Crystal, Space group, System, Theory, Remark, Result, observed
orthorhombic La2GaTe, Cmcm, -, HSE06, doubtful: it includes the strain energy of another functional's geometry, ΔEf -1.26 eV/atom, -
monoclinic ReMoVSe5Te, Cm, -, rev-vdW-DF2, -, ΔEf -0.52 eV/atom, -
cubic TiCo2Ga, Fm-3m, "Ru_{Co}, sublattice concentration 1/16", PBEsol, -, density of states within about 0.4 eV of the Fermi energy 0.586 states/eV per atom; spin polarisation near the Fermi level 32.24 %; net spin magnetization integrated over the cell 6.771 μ_B; max. atomic spin moment ms 0.642 μ_B, -
trigonal Ru3RhPt2, P3m1, "(11-20) surface plane, film 5.4 angstroms in thickness", HSE06, -, density of states within about 0.2 eV of the Fermi energy 0.992 states/eV per atom, -
hexagonal RbTe, P-62m, -, r2SCAN, -, volume per atom 48.2 A^3/atom, -
tetragonal ScZn2Ga2, I4/mmm, -, MACE-MPA-0 (machine-learned potential), without LO-TO splitting, maximum zone-center phonon frequency (no LO-TO splitting) 269 cm^-1, -
orthorhombic YB2C, Pbam, -, r2SCAN, -, unit cell dimension a 6.728 Å; unit cell dimension b 6.839 Å; lattice constant c 3.741 Å; theoretical density 4.728 g/cm3; ⟨dNN⟩ 1.852 Å; min. internuclear distance 1.605 Å, -
monoclinic Cs4RhO4, C2/m, -, SevenNet-l3i5 (machine-learned potential), -, volume per atom 25.5 A^3/atom, -
Ru5RhPt2, P3m1, "(11-20) surface, 4.1 Å film", r2SCAN, -, calculated E_gap 0.00 eV, -
hexagonal KLiSO4, -, "P_{O} (2-fold site), sublattice concentration 1/24", HSE03, -, net spin magnetization integrated over the cell 1 μ_B; max. atomic spin moment ms 0.378 μ_B, -
monoclinic Mg4AuCu2Al, C2/m, -, HISS, -, calculated E_gap 0.00 eV, -
MgRh4Zn3, R-3m, "(11-20) surface, 4.2 Å film", HSE06, doubtful: it includes the strain energy of another functional's geometry, surface energy γ 1.75 J m-2, -
tetragonal Ti2MnIn, P4/mmm, "(110) surface plane, film 8.5 angstroms in thickness", HISS, -, calculated E_gap 0.00 eV, -
trigonal LuAgTe2, P-3m1, "(10-10) surface plane, film 11.1 angstroms in thickness", PBEsol, -, EA 4.40 eV, -
Rh2Ge, -, "(100) film, about 11 Å thick, with Co for the outermost Rh", HSE06, -, calculated E_gap 0.00 eV, -
Fe2B, I4/mcm, "Ru substituting for Fe, 1 in 16", r2SCAN-L, -, density of states within about 0.4 eV of the Fermi energy 0.671 states/eV per atom; spin polarisation near the Fermi level -19.05 %; net spin magnetization integrated over the cell 29.67 μ_B; max. atomic spin moment ms 2.106 μ_B, -
rhombohedral BaCN2, -, -, AM05, -, calculated widest DOS gap near the Fermi level EF 2.525 eV; calculated electronic gap between occupied and empty levels 2.525 eV, -
orthorhombic NiSi, Pmmn, "(001) surface plane, film 9.4 angstroms in thickness", PBEsol, -, density of states within about 0.2 eV of the Fermi energy 0.440 states/eV per atom, -
δ′-Ti2N, I41/amd, "Si_{Ti}, sublattice concentration 1/20", r2SCAN+SOC, doubtful: it includes the strain energy of another functional's geometry, ΔE_sub 3.20 eV, -
hexagonal ZrIrP, P-62m, "(10-10) surface plane, film 16.6 angstroms in thickness", HSE06, -, density of states within about 0.2 eV of the Fermi energy 0.291 states/eV per atom, -
Ca2CdSb2, Pnma, "(100) surface, 10.7 Å film", HSE06, -, calculated E_gap 1.29 eV, -
Ca4IrO6, R-3c, -, LDA, -, max. atomic spin moment ms 0.532 μ_B, "ordered moment 0.42 μB (for Ir, 4 K, neutron powder diffraction)"
orthorhombic NbV5IrAu, Pmm2, -, PBEsol, -, polycrystalline longitudinal elastic wave velocity vl 5.806 km s⁻¹; transverse sound velocity vt of the polycrystalline aggregate 3.064 km s⁻¹; θD from elastic constants 421.5 K, -
monoclinic In3PSb2, Cm, -, MACE-MPA-0 (machine-learned potential), -, lowest zone-center optical phonon frequency (negative if imaginary) 38.13 cm^-1, -